Simulation summary

cadmium orthosilicate (space group #55); SevenNet-l3i5 (machine-learned potential); K0: 174 GPa [expt.: Cd2SiO4 (Fddd): bulk modulus 119.2 GPa (single crystal, 298 K, single-crystal X-ray diffraction in a diamond-anvil cell to 9.51 GPa)]
CoRhAs2 (space group #164); PET-OMat-S (machine-learned potential); K0: 146 GPa
Pb3YTe4 (space group #65); PET-OMAD-S (machine-learned potential) (remark: doubtful: it relaxed to a cell whose proportions differ from the given one's by over 8%); K0: 39 GPa
Ti2Al3Ru3 (space group R-3m); PET-OMat-S (machine-learned potential); K0: 153 GPa
Cs2KSnOF5 (space group #107); DFT-PBEsol; K0: 33 GPa
CrCo3 (space group #221); DFT-PBEsol; K0: 294 GPa
Y2Hg2In (space group P4/mbm); PET-OMAD-S (machine-learned potential); K0: 67 GPa
CaFe2B2 (space group #139); DFT-PBEsol; K0: 89 GPa
OsO4 (space group I-42m); PET-OMat-S+D3(BJ) (machine-learned potential); K0: 11 GPa
MnAu2 (space group #139); DFT-r2SCAN; K0: 130 GPa
ordered NaTa0.75Nb0.25O3 (space group #229); SevenNet-0 (machine-learned potential); K0: 190 GPa
WPt7 (space group Fm-3m); DFT-PBEsol; K0: 299 GPa
aluminium oxide (space group #194); DFT-r2SCAN; K0: 238 GPa [expt.: Al2O3 (corundum, R-3c): bulk modulus 257 GPa (298 K, isothermal, K' fixed at 4)]
Ni5GaP (space group #123); DFT-HSE06; K0: 203 GPa
Mn4CoRh7Al4 (space group #215); SevenNet-0 (machine-learned potential); K0: 205 GPa
CrCoF6 (space group #148); SevenNet-0 (machine-learned potential); K0: 18 GPa
chalcopyrite cadmium germanium arsenide (space group #122); PET-MAD-S 1.6 (machine-learned potential); K0: 61 GPa [expt.: bulk modulus 69.9 GPa (from the measured elastic constants of Hailing et al. 1982)]
ordered Ba0.5Sr0.5Te (space group #123); PET-OMAD-S (machine-learned potential); K0: 32 GPa
Co2GaGe (space group #225), using the Co2AlGe cell parameters; DFT-r2SCAN; K0: 206 GPa
Li6MoO6 (space group R-3); DFT-PBEsol; K0: 73 GPa
Zr2PtPd3Si4 (space group #115); DFT-r2SCAN; K0: 170 GPa
Ga2AsBi (space group #122); optPBE-vdW; K0: 44 GPa
Hf4Ga3Al (space group Pmm2); PET-OMat-S (machine-learned potential); K0: 116 GPa
MgPb3SnSe5 (space group R3m); MACE-MPA-0 (machine-learned potential); K0: 47 GPa
Ti3VC3N (space group #160); DFT-PBEsol; K0: 291 GPa
MnFe4Pt3Co4 (space group Pmmm); MACE-MPA-0 (machine-learned potential); K0: 177 GPa
LaTiO3 (space group Imma); DFT-r2SCAN; K0: 192 GPa
LiScSe2 (space group #156); PET-OMat-S (machine-learned potential); K0: 42 GPa
MgHfCo2 (space group #225); DFT-r2SCAN; K0: 153 GPa
Ti2Cr2C3 (space group #12); SevenNet-l3i5 (machine-learned potential); K0: 183 GPa
ordered Ta0.5Nb0.5Al3 (space group #38); PET-OMAD-S (machine-learned potential); K0: 121 GPa
Sr2CoCuP2 (space group #187); DFT-r2SCAN; K0: 80 GPa